Computed values

Boltzmann equation in r²SCAN gives thortveitite-type scandium pyrosilicate an off-diagonal fraction κOD/κL at 300 K (BTE, r2SCAN) of 4.31 %, a ratio of κL in the most conductive direction to that in the least conductive at 300 K (Boltzmann transport, r²SCAN) of 1.12, a r2SCAN phonon thermal conductivity κph in the direction of poorest heat conduction at 300 K of 9.25 W/(m K), an average relative linewidth ⟨Γ/ω⟩ at 300 K from the r2SCAN phonon Boltzmann equation of 1.74 % and an orientation-averaged phonon thermal conductivity at 300 K from r²SCAN Boltzmann transport calculations of 9.66 W/(m K). Measurements on it find a thermal conductivity of 9.3 W/(m K) (polycrystal, 295 K, steady-state thermoreflectance). Boltzmann equation in r²SCAN predicts that La3Al5O12 [Ia-3d] has an off-diagonal fraction κOD/κL at 300 K (BTE, r2SCAN) of 12.80 %, a ratio of κL in the most conductive direction to that in the least conductive at 300 K (Boltzmann transport, r²SCAN) of 1.00, a lattice contribution to the thermal conductivity along the least conducting axis at 300 K, calculated by solving the BTE with the r²SCAN functional of 7.52 W/(m K), an average relative linewidth ⟨Γ/ω⟩ at 300 K from the r2SCAN phonon Boltzmann equation of 1.40 %, an orientation-averaged phonon thermal conductivity at 300 K from r²SCAN Boltzmann transport calculations of 7.52 W/(m K) and an isotropically averaged lattice contribution to the thermal conductivity for a crystallite size of 20 nm at 300 K (DFT, r2SCAN) of 2.41 W/(m K). Boltzmann equation in r²SCAN predicts that wurtzstannite copper zinc silicon selenide has an off-diagonal fraction κOD/κL at 300 K (BTE, r2SCAN) of 2.86 %, a ratio of κL in the most conductive direction to that in the least conductive at 300 K (Boltzmann transport, r²SCAN) of 1.28, a lattice contribution to the thermal conductivity along the least conducting axis at 300 K, calculated by solving the BTE with the r²SCAN functional of 4.22 W/(m K), an average relative linewidth ⟨Γ/ω⟩ at 300 K from the r2SCAN phonon Boltzmann equation of 2.15 % and a r²SCAN-calculated mean κph at 300 K of 4.88 W/(m K). Boltzmann equation in r²SCAN predicts that wurtzite-derived Zn2PN3 has an off-diagonal fraction κOD/κL at 300 K (BTE, r2SCAN) of 0.63 %, a ratio of κL in the most conductive direction to that in the least conductive at 300 K (Boltzmann transport, r²SCAN) of 1.25, a lattice contribution to the thermal conductivity along the least conducting axis at 300 K, calculated by solving the BTE with the r²SCAN functional of 26.99 W/(m K), an average relative linewidth ⟨Γ/ω⟩ at 300 K from the r2SCAN phonon Boltzmann equation of 1.06 %, an orientation-averaged phonon thermal conductivity at 300 K from r²SCAN Boltzmann transport calculations of 30.21 W/(m K) and an isotropically averaged lattice contribution to the thermal conductivity for a crystallite size of 20 nm at 300 K (DFT, r2SCAN) of 4.35 W/(m K). Boltzmann equation in r²SCAN gives orthorhombic sodium metatantalate [Pnma, No. 62] an off-diagonal fraction κOD/κL at 300 K (BTE, r2SCAN) of 17.21 %, a ratio of κL in the most conductive direction to that in the least conductive at 300 K (Boltzmann transport, r²SCAN) of 1.09, a r2SCAN phonon thermal conductivity κph in the direction of poorest heat conduction at 300 K of 4.28 W/(m K), an average relative linewidth ⟨Γ/ω⟩ at 300 K from the r2SCAN phonon Boltzmann equation of 3.27 % and an orientation-averaged phonon thermal conductivity at 300 K from r²SCAN Boltzmann transport calculations of 4.52 W/(m K). Boltzmann equation in r²SCAN gives Sr4HfO6 (strontium hafnium oxide) [R-3c, No. 167] an off-diagonal fraction κOD/κL at 300 K (BTE, r2SCAN) of 15.04 %, a ratio of κL in the most conductive direction to that in the least conductive at 300 K (Boltzmann transport, r²SCAN) of 1.49, a r2SCAN phonon thermal conductivity κph in the direction of poorest heat conduction at 300 K of 2.53 W/(m K), an average relative linewidth ⟨Γ/ω⟩ at 300 K from the r2SCAN phonon Boltzmann equation of 2.80 % and an orientation-averaged phonon thermal conductivity at 300 K from r²SCAN Boltzmann transport calculations of 2.94 W/(m K). Boltzmann equation in r²SCAN predicts that Dy3Cu3Sb4 (dysprosium copper antimonide) [I-43d, No. 220] has an off-diagonal fraction κOD/κL at 300 K (BTE, r2SCAN) of 9.29 %, a ratio of κL in the most conductive direction to that in the least conductive at 300 K (Boltzmann transport, r²SCAN) of 1.00, a lattice contribution to the thermal conductivity along the least conducting axis at 300 K, calculated by solving the BTE with the r²SCAN functional of 2.13 W/(m K), an average relative linewidth ⟨Γ/ω⟩ at 300 K from the r2SCAN phonon Boltzmann equation of 1.24 % and a r²SCAN-calculated mean κph at 300 K of 2.13 W/(m K). Boltzmann equation in r²SCAN gives β-NaFeO2-type zinc germanium dinitride an off-diagonal fraction κOD/κL at 300 K (BTE, r2SCAN) of 0.32 %, a ratio of κL in the most conductive direction to that in the least conductive at 300 K (Boltzmann transport, r²SCAN) of 1.07, a lattice contribution to the thermal conductivity along the least conducting axis at 300 K, calculated by solving the BTE with the r²SCAN functional of 61.88 W/(m K), an average relative linewidth ⟨Γ/ω⟩ at 300 K from the r2SCAN phonon Boltzmann equation of 0.73 % and a r²SCAN-calculated mean κph at 300 K of 63.95 W/(m K). Boltzmann equation in r²SCAN+rVV10 gives CdGa4As4Se [R3m, No. 160] an off-diagonal fraction κOD/κL at 300 K (BTE, r2SCAN) of 1.11 %, a ratio of κL in the most conductive direction to that in the least conductive at 300 K (Boltzmann transport, r²SCAN) of 2.74, a lattice contribution to the thermal conductivity along the least conducting axis at 300 K, calculated by solving the BTE with the r²SCAN functional of 5.10 W/(m K), an average relative linewidth ⟨Γ/ω⟩ at 300 K from the r2SCAN phonon Boltzmann equation of 0.90 % and an average κ_lat (r2SCAN+vdW, 300 K) of 11.01 W/(m K). Boltzmann equation in r²SCAN+rVV10 gives Hg2CdTe2S [Cmc21, No. 36] an off-diagonal fraction κOD/κL at 300 K (BTE, r2SCAN) of 19.77 %, a ratio of κL in the most conductive direction to that in the least conductive at 300 K (Boltzmann transport, r²SCAN) of 1.27, a lattice contribution to the thermal conductivity along the least conducting axis at 300 K, calculated by solving the BTE with the r²SCAN functional of 0.40 W/(m K), an average relative linewidth ⟨Γ/ω⟩ at 300 K from the r2SCAN phonon Boltzmann equation of 7.17 % and an average κ_lat (r2SCAN+vdW, 300 K) of 0.449 W/(m K). Boltzmann equation in r²SCAN gives ZnInON [Pmc21, No. 26] an off-diagonal fraction κOD/κL at 300 K (BTE, r2SCAN) of 0.42 %, a ratio of κL in the most conductive direction to that in the least conductive at 300 K (Boltzmann transport, r²SCAN) of 1.48, a lattice contribution to the thermal conductivity along the least conducting axis at 300 K, calculated by solving the BTE with the r²SCAN functional of 23.37 W/(m K), an average relative linewidth ⟨Γ/ω⟩ at 300 K from the r2SCAN phonon Boltzmann equation of 0.97 % and an orientation-averaged phonon thermal conductivity at 300 K from r²SCAN Boltzmann transport calculations of 27.62 W/(m K). Boltzmann equation in r²SCAN predicts that 3R delafossite YCuO2 has an off-diagonal fraction κOD/κL at 300 K (BTE, r2SCAN) of 0.48 %, a ratio of κL in the most conductive direction to that in the least conductive at 300 K (Boltzmann transport, r²SCAN) of 1.38, a lattice contribution to the thermal conductivity along the least conducting axis at 300 K, calculated by solving the BTE with the r²SCAN functional of 18.04 W/(m K), an average relative linewidth ⟨Γ/ω⟩ at 300 K from the r2SCAN phonon Boltzmann equation of 1.76 % and a r²SCAN-calculated mean κph at 300 K of 20.3 W/(m K). Boltzmann equation in r²SCAN gives CoPtF6 (cobalt platinum fluoride) [R-3, No. 148] an off-diagonal fraction κOD/κL at 300 K (BTE, r2SCAN) of 3.00 % and an average relative linewidth ⟨Γ/ω⟩ at 300 K from the r2SCAN phonon Boltzmann equation of 2.40 %. Boltzmann equation in r²SCAN predicts that CoP2 (cobalt diphosphide) [P21/c, No. 14] has an off-diagonal fraction κOD/κL at 300 K (BTE, r2SCAN) of 0.00 %, a ratio of κL in the most conductive direction to that in the least conductive at 300 K (Boltzmann transport, r²SCAN) of 1.43, a lattice contribution to the thermal conductivity along the least conducting axis at 300 K, calculated by solving the BTE with the r²SCAN functional of 45.35 W/(m K), an average relative linewidth ⟨Γ/ω⟩ at 300 K from the r2SCAN phonon Boltzmann equation of 0.20 % and a r²SCAN-calculated mean κph at 300 K of 57.23 W/(m K). Boltzmann equation in r²SCAN+rVV10 predicts that Zn2TeS [R3m, No. 160] has an off-diagonal fraction κOD/κL at 300 K (BTE, r2SCAN) of 1.00 %, a ratio of κL in the most conductive direction to that in the least conductive at 300 K (Boltzmann transport, r²SCAN) of 1.13, a lattice contribution to the thermal conductivity along the least conducting axis at 300 K, calculated by solving the BTE with the r²SCAN functional of 9.54 W/(m K), an average relative linewidth ⟨Γ/ω⟩ at 300 K from the r2SCAN phonon Boltzmann equation of 2.20 % and an average κ_lat (r2SCAN+vdW, 300 K) of 10.4 W/(m K). Boltzmann equation in r²SCAN+rVV10 predicts that HfGeTe4 [Cmc21, No. 36] has an off-diagonal fraction κOD/κL at 300 K (BTE, r2SCAN) of 1.00 %, a κ_lat anisotropy (most conductive over least conductive direction) at T = 300 K in r2SCAN with a dispersion correction of 6.66, a lattice contribution to the thermal conductivity along the least conducting axis at 300 K, calculated by solving the BTE with the r²SCAN functional of 0.96 W/(m K), a mean fractional phonon linewidth ⟨Γ/ω⟩ at T = 300 K from vdW-corrected r²SCAN of 1.2 % and an orientation-averaged phonon thermal conductivity at 300 K from r²SCAN Boltzmann transport calculations of 3.27 W/(m K). Boltzmann equation in r²SCAN+rVV10 gives In4SnTe7 (indium tin telluride) [Pmn21, No. 31] an off-diagonal fraction κOD/κL at 300 K (BTE, r2SCAN) of 17.10 %, a ratio of κL in the most conductive direction to that in the least conductive at 300 K (Boltzmann transport, r²SCAN) of 1.74, a lattice contribution to the thermal conductivity along the least conducting axis at 300 K, calculated by solving the BTE with the r²SCAN functional of 0.42 W/(m K), an average relative linewidth ⟨Γ/ω⟩ at 300 K from the r2SCAN phonon Boltzmann equation of 2.35 % and an orientation-averaged phonon thermal conductivity at 300 K from r²SCAN Boltzmann transport calculations of 0.53 W/(m K). Boltzmann equation in r²SCAN gives half-Heusler TaRuSb an off-diagonal fraction κOD/κL at 300 K (BTE, r2SCAN) of 0.29 %, a ratio of κL in the most conductive direction to that in the least conductive at 300 K (Boltzmann transport, r²SCAN) of 1.00, a lattice contribution to the thermal conductivity along the least conducting axis at 300 K, calculated by solving the BTE with the r²SCAN functional of 22.42 W/(m K), an average relative linewidth ⟨Γ/ω⟩ at 300 K from the r2SCAN phonon Boltzmann equation of 0.49 % and an orientation-averaged phonon thermal conductivity at 300 K from r²SCAN Boltzmann transport calculations of 22.42 W/(m K). Boltzmann equation in r²SCAN predicts that CuIn5Se4S4 [P-42m, No. 111] has an off-diagonal fraction κOD/κL at 300 K (BTE, r2SCAN) of 2.56 %, a ratio of κL in the most conductive direction to that in the least conductive at 300 K (Boltzmann transport, r²SCAN) of 1.28, a lattice contribution to the thermal conductivity along the least conducting axis at 300 K, calculated by solving the BTE with the r²SCAN functional of 3.47 W/(m K), an average relative linewidth ⟨Γ/ω⟩ at 300 K from the r2SCAN phonon Boltzmann equation of 1.56 % and an orientation-averaged phonon thermal conductivity at 300 K from r²SCAN Boltzmann transport calculations of 4.12 W/(m K). Boltzmann equation in r²SCAN+rVV10 predicts that K2Sn2O3 (potassium tin oxide) [I213, No. 199] has an off-diagonal fraction κOD/κL at 300 K (BTE, r2SCAN) of 15.11 %, a ratio of κL in the most conductive direction to that in the least conductive at 300 K (Boltzmann transport, r²SCAN) of 1.00, a lattice contribution to the thermal conductivity along the least conducting axis at 300 K, calculated by solving the BTE with the r²SCAN functional of 1.51 W/(m K), an average relative linewidth ⟨Γ/ω⟩ at 300 K from the r2SCAN phonon Boltzmann equation of 4.05 % and an average κ_lat (r2SCAN+vdW, 300 K) of 1.51 W/(m K). Boltzmann equation in r²SCAN gives LuBiO2 (lutetium bismuth oxide) [R-3m, No. 166] an off-diagonal fraction κOD/κL at 300 K (BTE, r2SCAN) of 2.26 % and an average relative linewidth ⟨Γ/ω⟩ at 300 K from the r2SCAN phonon Boltzmann equation of 2.32 %. Boltzmann equation in r²SCAN predicts that Mg2ZrO4 (magnesium zirconium oxide) [C2/m, No. 12] has an off-diagonal fraction κOD/κL at 300 K (BTE, r2SCAN) of 2.78 %, a ratio of κL in the most conductive direction to that in the least conductive at 300 K (Boltzmann transport, r²SCAN) of 1.93, a lattice contribution to the thermal conductivity along the least conducting axis at 300 K, calculated by solving the BTE with the r²SCAN functional of 8.69 W/(m K), an average relative linewidth ⟨Γ/ω⟩ at 300 K from the r2SCAN phonon Boltzmann equation of 2.11 % and a r²SCAN-calculated mean κph at 300 K of 13.2 W/(m K). Boltzmann equation in r²SCAN gives Hf(CN2)2 (hafnium carbodiimide) [Pbcn, No. 60] an off-diagonal fraction κOD/κL at 300 K (BTE, r2SCAN) of 18.79 %, a ratio of κL in the most conductive direction to that in the least conductive at 300 K (Boltzmann transport, r²SCAN) of 1.96, a r2SCAN phonon thermal conductivity κph in the direction of poorest heat conduction at 300 K of 1.41 W/(m K), an average relative linewidth ⟨Γ/ω⟩ at 300 K from the r2SCAN phonon Boltzmann equation of 3.69 % and an orientation-averaged phonon thermal conductivity at 300 K from r²SCAN Boltzmann transport calculations of 1.90 W/(m K). Boltzmann equation in r²SCAN predicts that barium tetragermanate-type BaSi4O9 [P321, No. 150] has an off-diagonal fraction κOD/κL at 300 K (BTE, r2SCAN) of 10.00 % and a mean fractional phonon linewidth ⟨Γ/ω⟩ at T = 300 K from r²SCAN of 0.8 %. Boltzmann equation in r²SCAN+rVV10 gives Sb2S3 [Pnma] an off-diagonal fraction κOD/κL at 300 K (BTE, r2SCAN) of 20.00 %, a ratio of κL in the most conductive direction to that in the least conductive at 300 K (Boltzmann transport, r²SCAN) of 4.63, a lattice contribution to the thermal conductivity along the least conducting axis at 300 K, calculated by solving the BTE with the r²SCAN functional of 0.57 W/(m K), an average relative linewidth ⟨Γ/ω⟩ at 300 K from the r2SCAN phonon Boltzmann equation of 6.00 % and an orientation-averaged phonon thermal conductivity at 300 K from r²SCAN Boltzmann transport calculations of 1.37 W/(m K). When it is measured, the thermal conductivity is 1.3 W/(m K) (300 K). Boltzmann equation in r²SCAN gives SrWN3 (strontium tungsten nitride) [P1, No. 1] an off-diagonal fraction κOD/κL at 300 K (BTE, r2SCAN) of 2.17 %, a ratio of κL in the most conductive direction to that in the least conductive at 300 K (Boltzmann transport, r²SCAN) of 2.18, a lattice contribution to the thermal conductivity along the least conducting axis at 300 K, calculated by solving the BTE with the r²SCAN functional of 4.44 W/(m K), an average relative linewidth ⟨Γ/ω⟩ at 300 K from the r2SCAN phonon Boltzmann equation of 1.39 %, an orientation-averaged phonon thermal conductivity at 300 K from r²SCAN Boltzmann transport calculations of 6.93 W/(m K) and an isotropically averaged lattice contribution to the thermal conductivity for a crystallite size of 20 nm at 300 K (DFT, r2SCAN) of 2.92 W/(m K). Boltzmann equation in r²SCAN+rVV10 gives Li2Ti4O9 (lithium titanium oxide) [P-3c1, No. 165] an off-diagonal fraction κOD/κL at 300 K (BTE, r2SCAN) of 17.02 %, a κ_lat anisotropy (most conductive over least conductive direction) at T = 300 K in r2SCAN with a dispersion correction of 1.1, a lattice thermal conductivity along the least conductive direction at 300 K (dispersion-corrected r2SCAN) of 4.35 W/(m K), a mean fractional phonon linewidth ⟨Γ/ω⟩ at T = 300 K from vdW-corrected r²SCAN of 3.2 % and an orientation-averaged phonon thermal conductivity at 300 K from r²SCAN Boltzmann transport calculations of 4.50 W/(m K). Boltzmann equation in r²SCAN predicts that Ca3SiO5 [P63mc] has an off-diagonal fraction κOD/κL at 300 K (BTE, r2SCAN) of 11.00 %, a ratio of κL in the most conductive direction to that in the least conductive at 300 K (Boltzmann transport, r²SCAN) of 1.01, a r2SCAN phonon thermal conductivity κph in the direction of poorest heat conduction at 300 K of 3.54 W/(m K), an average relative linewidth ⟨Γ/ω⟩ at 300 K from the r2SCAN phonon Boltzmann equation of 2.50 % and an orientation-averaged phonon thermal conductivity at 300 K from r²SCAN Boltzmann transport calculations of 3.55 W/(m K). Boltzmann equation in r²SCAN gives InSb(P2O7)2 [Pna21, No. 33] an off-diagonal fraction κOD/κL at 300 K (BTE, r2SCAN) of 39.13 % and an average relative linewidth ⟨Γ/ω⟩ at 300 K from the r2SCAN phonon Boltzmann equation of 3.66 %. Boltzmann equation in r²SCAN gives AgAsO3 [R-3, No. 148] an off-diagonal fraction κOD/κL at 300 K (BTE, r2SCAN) of 9.53 %, a lattice thermal conductivity anisotropy κ_max/κ_min at 300 K (r2SCAN) of 4.05, a r2SCAN phonon thermal conductivity κph in the direction of poorest heat conduction at 300 K of 1.13 W/(m K), a mean fractional phonon linewidth ⟨Γ/ω⟩ at T = 300 K from r²SCAN of 3.4 % and an orientation-averaged phonon thermal conductivity at 300 K from r²SCAN Boltzmann transport calculations of 3.44 W/(m K). Boltzmann equation in r²SCAN predicts that EuB2S4 [P21/c, No. 14] has an off-diagonal fraction κOD/κL at 300 K (BTE, r2SCAN) of 11.00 % and an average relative linewidth ⟨Γ/ω⟩ at 300 K from the r2SCAN phonon Boltzmann equation of 1.60 %. Boltzmann equation in r²SCAN+rVV10 predicts that In2TeSe4 [I4/m, No. 87] has an off-diagonal fraction κOD/κL at 300 K (BTE, r2SCAN) of 2.00 %, a ratio of κL in the most conductive direction to that in the least conductive at 300 K (Boltzmann transport, r²SCAN) of 1.31, a lattice contribution to the thermal conductivity along the least conducting axis at 300 K, calculated by solving the BTE with the r²SCAN functional of 2.94 W/(m K), an average relative linewidth ⟨Γ/ω⟩ at 300 K from the r2SCAN phonon Boltzmann equation of 1.90 % and an orientation-averaged phonon thermal conductivity at 300 K from r²SCAN Boltzmann transport calculations of 3.24 W/(m K).